DFT results

When monoclinic rhodium iridium selenide (RhIrSe3) [No. 14] is calculated with r2SCAN+rVV10, the ΔE_f is -0.43 eV atom⁻¹.
We ran Boltzmann equation in PET-MAD, on a structure that the potential relaxed and DFT didn't on rhombohedral LiCa3AlO2N2 [No. 160] (temperature: 300, grain: 20) and found that its average phonon thermal conductivity at room temperature from Boltzmann transport with an ML potential is 11.88 W m-1 K-1, its phonon thermal conductivity in the direction of highest conductivity at room temperature from Boltzmann transport calculations with an ML potential is 13.01 W m-1 K-1, its min. principal κ_L (300 K, BTE, MLIP) is 9.62 W m-1 K-1, its κ_L anisotropy (max/min) at room temperature from the phonon BTE with an ML potential is 1.35, its mean phonon thermal conductivity κ_ph at room temperature for isotopically pure material (Boltzmann transport, machine-learned force field) is 12.12 W m-1 K-1 and its mode-averaged relative phonon linewidth ⟨Γ/ω⟩ (MLFF + BTE, 300 K) is 1.39 %.
We ran r2SCAN on orthorhombic manganese iron nickel boride (MnFeNi2B4) [No. 44] and found that its mass per unit volume is 6.98 g/cm³, its E_compound − E_competing phases is 9 meV/atom, its cohesive energy of the solid is 5.56 eV atom⁻¹ and its density of states at the Fermi energy is 0.33 per eV per atom.
We ran r2SCAN on triclinic Cu6Cr3RhMo4O24 [No. 1] and found that its net magnetization is 0.08 μB/atom.
We ran MPB, on r2SCAN with the gap of HSE06 on MgZn4Be3Te8 [P-4] and found that its minimum pitch between two waveguides at 633 nm is 613 nm.
When tetragonal mercury cadmium zinc selenide (Hg2CdZnSe4) [No. 111] is calculated with r2SCAN+rVV10, the calculated E_gap is 0.26 eV.
When orthorhombic ZnGa2GeN4 [No. 31] (temperature: 300, grain: 20) is calculated with r2SCAN, the κ_L,c(300 K) from DFT (r2SCAN) + phonon BTE is 93.85 W m-1 K-1.
We ran HSE06 on AgCrP2S6 [P-31c] and found that its calculated E_gap is 1.95 eV. Measurements on AgCrP2S6 (P2/c) find an optical gap of 1.32 eV (300 K, absorption onset from transmission and reflection).
We ran r2SCAN on Ti13Co2 [P-1] and found that its width of the energy window where the principal components of Re ε differ in sign is 0.00 eV, its C*_ab is 2, its L* is 80, its CIELAB a* is 1, its CIE b* is 2 and its minimum principal-axis plasma energy ħω_p,min is 1.48 eV.
We ran full matrix elements in PBEsol, on HSE06's bands on trigonal cobalt gold aluminum oxide (CoAu2AlO4) [No. 164] (carriers: holes) and found that its hole mobility calculated with full matrix elements is 300 cm²/(V s).
We ran r2SCAN on the (001) surface of tetragonal lithium copper tantalum telluride (LiCu5Ta2Te8) [No. 115] and found that its surface energy is 0.05 J m⁻².
When hexagonal niobium tungsten carbide (NbW2C3) [No. 187] is calculated with PBEsol, the bulk elastic modulus is 372 GPa.
When orthorhombic Ge3SiO8 [No. 71] is calculated with r2SCAN, the interband spacing to the next-higher band at the electron band edge is 2.31 eV, the minimum VB1–VB2 splitting over states near the VBM is 0.74 eV, the minimum eigenvalue of the hole effective-mass tensor is 1.18 mₑ, the highest hole effective mass in any crystal direction is 1.89 mₑ, the absolute VBM offset between spin channels is 0.00 eV and the vertical energy spacing from the valence band edge to the next band below is 0.81 eV.
When O'3-NaNiO2 is calculated with r2SCAN+U, the largest atom-resolved magnetic moment is 0.99 Bohr magnetons, the magnetic polarization J is 0.00 T and the energy change from FM to the most stable non-FM ordering is -4.3 meV per magnetic atom. In the lab, it shows an ordered moment of 1 μB (monoclinic Jahn-Teller distorted layered structure, powder, for Ni, neutron diffraction).
When tetragonal SrCuGa3 intermetallic [No. 107] is calculated with LDA, the atomic volume is 18.4 Å³/atom.
We ran strained cells' stresses (r2SCAN+rVV10) on Sr3SnI2 [C2/c] and found that its longitudinal modulus C_L as entered in AMSET is 41 GPa.